With r²SCAN, we obtain for MgHg2Te3 (010) (space group Imm2) (13.8 Å film) an electron affinity of 4.4 eV.
With r²SCAN, we obtain for a substitutional Ga impurity at the Al site (GaAl) (next to 6 Al, 2 Co, 2 Ir and 4 Ni) in IrCoNi4Al6 (space group Fmm2) (1 in 12) a lattice constant a of 5.706 Å, a lattice constant b of 5.708 Å, a lattice constant c of 17.73 Å, a mean distance from the doped site to its 14 nearest neighbours of 2.680 Å and a change in volume per atom of 0.177 %.
With GFN1-xTB (tight binding), we obtain for a substitutional C impurity at the S site (CS) in 1T-niobium disulphide (space group P-3m1) (2.78% C) (remark: doubtful: it relaxed to a cell whose proportions differ from the given one's by over 8%) a density of states within about 0.4 eV of the Fermi level of 0.851 states/eV per atom.
With PET-MAD-S 1.6 (machine-learned potential), we obtain for LuAlC (space group P2_1/m) a shear modulus (Hill average) of 95.17 GPa, a Young's modulus (Hill average) of 217.7 GPa, a Poisson's ratio (Hill average) of 0.144, a longitudinal speed of sound in a polycrystal of 5.415 km/s, a transverse speed of sound in a polycrystal of 3.493 km/s and an elastic Debye temperature of 461.0 K.
With GAM, we obtain for a neutral Cs vacancy (VCs) (4-fold site) in Cs4NiAs2 (space group R-3m) (28-atom cell, from the pure elements) (remark: doubtful: it includes the strain energy of another functional's geometry) a defect formation energy of 0.8 eV.
Calculations on the (10-10) surface of PdPtGe (space group P63mc) (3.5 Å film) with r²SCAN yield a mean distance to the nearest neighbour of 2.434 Å, a distance between the film's outermost nuclei of 3.089 Å and a shortest distance between two atoms of 2.393 Å.
Calculations on a substitutional Br impurity at the S site (BrS) in silver(II) sulphate (AgSO4) (space group P-1) (1 in 6) with r²SCAN+rVV10 (remark: doubtful: it includes the strain energy of another functional's geometry) yield a substitution energy of 7.8 eV.
With GGA-PBEsol, we obtain for a substitutional Bi impurity at the Sb site (BiSb) in Ti6InSb2 (space group P-62m) (16.7% Bi) a density of states within about 0.4 eV of the Fermi level of 0.828 states/eV per atom.
Calculations on a neutral Zr vacancy (VZr) (site 3 of 3) in Zr5C4N (space group C2/m) (30-atom cell) with HSE06 yield a density of states within about 0.4 eV of the Fermi level of 0.210 states/eV per atom.
With SevenNet-0 (machine-learned potential), we obtain for BaNiCu2 (space group R3m) an elastic constant C44 of 9.82 GPa and a Poisson's ratio (Hill average) of 0.303.
With r²SCAN+D3(BJ), we obtain for a substitutional Bi impurity at the Se site (BiSe) in germanium(IV) selenide (GeSe2) (space group C2/m) (1 in 24) a lattice constant a of 11.30 Å, a lattice constant b of 6.137 Å, a lattice constant c of 5.703 Å, a mean distance from the doped site to its 2 nearest neighbours of 2.779 Å and a change in volume per atom of -0.619 %.
Calculations on Nb3MoN4 (space group P-6m2) with r²SCAN yield a density of states within about 0.4 eV of the Fermi level of 0.318 states/eV per atom.
With PET-OMAD-S (machine-learned potential), we obtain for neutral In on the Ag site (InAg) (site 3 of 10) in Ag10In3SnSb2 (space group Pm) (32-atom cell, from the pure elements) a defect formation energy of 0.3 eV.
With evGW0@r²SCAN, we obtain for CsLiMgS2 (space group C2/m) a computed widest gap near the Fermi level of 4.999 eV and a computed gap between filled and empty levels of 4.999 eV.
With GGA-PBEsol, we obtain for Mg3Ag2Ga4Al2 (space group P-3m1) (remark: without LO-TO splitting) a top optical phonon of 249 cm⁻¹.
Calculations on Mn2Fe2Ni (space group Cm) with GGA-PBEsol yield a lattice constant a of 4.204 Å, a lattice constant b of 2.427 Å, a lattice constant c of 10.05 Å, a density of 9.165 g/cm³, a mean distance to the nearest neighbour of 2.372 Å and a mean distance from Ni to its 12 nearest neighbours of 2.455 Å.
Calculations on Ta4Cr (100) (space group I4/m) (3.6 Å film) with r²SCAN yield a work function of 4.0 eV.
With optB88-vdW, we obtain for Rh2Zn4GeSi (11-20) (space group P-6m2) (4.1 Å film) a density of states within about 0.2 eV of the Fermi level of 0.643 states/eV per atom.
Calculations on AuCu2Sn3 (10-10) (space group P-3m1) (10.9 Å film) with HSE12s yield a density of states within about 0.2 eV of the Fermi level of 0.376 states/eV per atom.
With rMS-RPBEl, we obtain for a neutral Al vacancy in ZrAuAl2 (space group P4/mmm) (32-atom cell, from the pure elements) (remark: doubtful: it includes the strain energy of another functional's geometry) a defect formation energy of 2.1 eV.
With PET-MAD-S 1.6 (machine-learned potential), we obtain for neutral Mo on the Ta site (MoTa) (site 2 of 2) in Ta4Mo3 (space group R-3m) (28-atom cell, Mo-rich) a defect formation energy of 0.1 eV.
With HSE06, we obtain for Pt substituting for Co in RuCoCu2 (space group P4/mmm) (1 in 9) a density of states within about 0.4 eV of the Fermi level of 0.431 states/eV per atom, a spin polarisation near the Fermi level of -14.45 %, a net spin moment of the cell of 29.81 μB and a largest spin moment on one atom of 2.216 μB.
With rSCAN, we obtain for Zr3Pd4Sb2As2 (space group I-42m) a hole mass (harmonic mean over directions) of 0.398 m_e.
Calculations on RbGeSbBr6 (space group P312) with GGA-PBEsol yield a shear modulus (Hill average) of 3.91 GPa, a Young's modulus (Hill average) of 10.51 GPa, an elastic constant C11 of 22.71 GPa, an elastic constant C12 of 14.08 GPa and an elastic constant C13 of 8.84 GPa.
With r²SCAN, we obtain for a substitutional P impurity at the S site (PS) in CoAl2S4 (space group I4_1/amd) (1 in 16) (remark: not the ground state; doubtful: the moment doesn't fit the electron count, so bands are partly filled on this k-mesh) a net spin moment of the cell of 11.23 μB and a largest spin moment on one atom of 2.423 μB.
With r²SCAN+D3(BJ), we obtain for a two-dimensional crystal of TiGeTe4 (space group Cmc2_1) (1 layer) an electron affinity of 4.1 eV.
Calculations on hexagonal close-packed aluminium with HSE06 yield a density of states within about 0.4 eV of the Fermi level of 0.355 states/eV per atom.
Calculations on a neutral Si vacancy (VSi) (site 2 of 2) in Ti2Mo8Ge3Si3 (space group P1) (32-atom cell, from the pure elements) with GGA-PBEsol (remark: doubtful: it relaxed to a cell whose proportions differ from the given one's by over 8%) yield a defect formation energy of 3.5 eV.
With HSE06, we obtain for neutral Mg on the Y site (MgY) in Mg2YSnN (space group P4/mmm) (30-atom cell) a density of states within about 0.4 eV of the Fermi level of 0.104 states/eV per atom.
With AM05, we obtain for Pb substituting for Pd in MoSi2-type Ti2Pd (space group I4/mmm) (1 in 9) a density of states within about 0.4 eV of the Fermi level of 0.874 states/eV per atom.
With HSE12, we obtain for Cs2SnBr4I2 (101) (space group I4/mmm) (12.8 Å film) a computed smallest direct gap of 2.500 eV. Experiment gives Cs2SnBr4I2 (alloy, Fm-3m) a band gap of 1.63 eV (film, from diffuse reflectance spectra).
Calculations on Ge3C2 (space group Imm2) with GGA-PBEsol yield an energy of formation of 0.5 eV per atom.